Simulation summary

When a (110) thin film of AlTa (approximately 12 Å thick, {100} in cubic notation, with indium replacing the outermost aluminum) is calculated with GGA-PBE, the WF is 4.02 eV.
We ran GGA-PBEsol on Co incorporated on the Ni sublattice (CoNi) in tetragonal HfNi2Si2 (space group #139) (site fraction 1/10) and found that its lattice parameter a is 3.709 Å, its c-axis length is 9.599 Å, its average nearest-neighbor distance at the 4-coordinate dopant site is 2.230 Å and its volume change per atom is -0.121 %.
We ran GGA-PBE on a (11-20)-oriented surface of rhombohedral AlInPSb (space group #160) (film 4.3 angstroms in thickness) (remark: doubtful: it includes the strain energy of another functional's geometry) and found that its specific surface energy is 0.43 J m⁻².
When monoclinic MoReS4 (space group #6) is calculated with PET-MAD-S 1.6 (machine-learned potential) (remark: doubtful: it includes the strain energy of another functional's geometry), the formation energy from the elements is -0.69 eV atom⁻¹.
As measured, MgN2Si (wurtzite-type superstructure, orthorhombic, Pna21) has a band gap of 5.6 eV (powder, X-ray absorption and emission spectroscopy). When rhombohedral MgN2Si (space group #166) is calculated with PBE0, the calculated widest gap in the density of states around E_F is 6.565 eV and the calculated E_gap (HOMO-LUMO) is 6.565 eV.
When cubic ordered In0.25Ga0.75Sb (space group #215) is calculated with PET-OMat-S+D3(BJ) (machine-learned potential), the bulk modulus B_0 is 47 GPa.
We ran GGA-PBE on a (100)-oriented surface of tetragonal As2FeNiRb (space group #119) (film 5.7 angstroms in thickness) (remark: doubtful) and found that its WF is 3.57 eV.
We ran PBE+D3(BJ) on a neutral O vacancy defect (VO) (site 2 of 2) in orthorhombic ordered Ge0.5Si0.5O2 (space group #20) (cell size N_atoms = 24) and found that its calculated widest gap in the density of states around E_F is 4.447 eV and its calculated E_gap (HOMO-LUMO) is 4.447 eV.
We ran GGA-PBEsol on a (010)-oriented surface of orthorhombic Ge2NiPt (space group #26) (film 12.1 angstroms in thickness) and found that its density of electronic states g(E) within roughly 0.2 eV on either side of the Fermi level is 0.524 states/eV per atom.
We ran r²SCAN on tetragonal AgNaSc2SeTe3 (space group #123) and found that its mass per unit volume is 5.580 g/cm3, its mean distance to the closest neighbouring atom is 2.931 Å, its lattice parameter a is 5.886 Å, its c-axis length is 5.862 Å, its Te–neighbour distance averaged over the 6 closest atoms is 2.939 Å and its Se–neighbour distance averaged over the 6 closest atoms is 2.939 Å.
When a neutral Se-on-Mo antisite defect (SeMo) in hexagonal MoS2Se2Ta (space group #187) (24-atom supercell, referenced to the pure elements) is calculated with PBE+D3(BJ), the E_f is 4.77 eV.
When rhombohedral Al2GaInSe6 (space group #146) is calculated with GGA-PBE (remark: doubtful), the Hill shear modulus is 24.66 GPa, the isotropic Young's modulus in the Voigt–Reuss–Hill (VRH) scheme is 65.77 GPa, the Poisson's ratio (Hill) is 0.334, the polycrystalline longitudinal sound velocity is 4.359 km s⁻¹, the transverse acoustic velocity v_T in polycrystalline form is 2.178 km s⁻¹ and the Debye temperature Θ_D from the average sound velocity is 256.7 K.
When a neutral O vacancy (3-fold site) in Al2InGaO6 (space group R3) (40-atom cell, from the pure elements) is calculated with LDA (remark: doubtful: it includes the strain energy of another functional's geometry), the E_f is 6.26 eV.
We ran GGA-PBEsol on Sb incorporated on the Mo sublattice (SbMo) in trigonal MoN4NbTi2 (space group #164) (site fraction 1/4) and found that its density of electronic states g(E) within roughly 0.4 eV on either side of the Fermi level is 0.533 states/eV per atom.
We ran r²SCAN on trigonal ordered ZnSe0.5Te0.5 (space group #156) and found that its volume is 25.6 Å³ per atom.
When a neutral O vacancy defect (VO) (site 4 of 4) in orthorhombic ordered Ge0.25Si0.75O2 (space group #47) (36-atom supercell, referenced to the pure elements) is calculated with SevenNet-0 (machine-learned potential), the E_f is 6.80 eV.
When a (11-20)-oriented surface of rhombohedral ordered AlP0.5As0.5 (space group #160) (film 6.0 angstroms in thickness) is calculated with HSE06@PBE, the ionization potential (IP) is 5.87 eV.
We ran r²SCAN on a neutral Ba vacancy defect (VBa) in hexagonal AgBaBi (space group #194) (cell size N_atoms = 24) and found that its mean radial displacement of the defect's first coordination shell (positive outward) is -0.030 Å and its greatest distance moved by any host atom is 0.069 Å.
When a (111)-oriented surface of cubic In3La (space group #221) (film 10.9 angstroms in thickness) is calculated with LDA, the density of electronic states g(E) within roughly 0.2 eV on either side of the Fermi level is 0.520 states/eV per atom.
When monoclinic BaTe4Th (space group #12) is calculated with r²SCAN+D4, the density of electronic states g(E) within roughly 0.4 eV on either side of the Fermi level is 0.119 states/eV per atom.
We ran GGA-PBEsol on Zr incorporated on the Ta sublattice (ZrTa) in ferroelectric LiO3Ta (site fraction 1/8) and found that its lattice parameter a is 5.159 Å, its c-axis length is 13.87 Å, its average nearest-neighbor distance at the 6-coordinate dopant site is 2.078 Å and its volume change per atom is 1.228 %.
We ran MACE-MPA-0 (machine-learned potential) on monoclinic Ag2Li (space group #10) and found that its lowest zone-centre optic mode frequency (negative when imaginary) is 39.63 cm^-1.
When a sheet of Bi3SbTe6 (space group Cm) (1 layer) is calculated with PBEsol+D3, the orientationally averaged effective hole mass (harmonic average) is 0.470 m_0.
When a (110)-oriented surface of tetragonal Co2FeMn (space group #99) (film 3.4 angstroms in thickness) is calculated with SevenNet-0 (machine-learned potential), the specific surface energy is 1.80 J m⁻².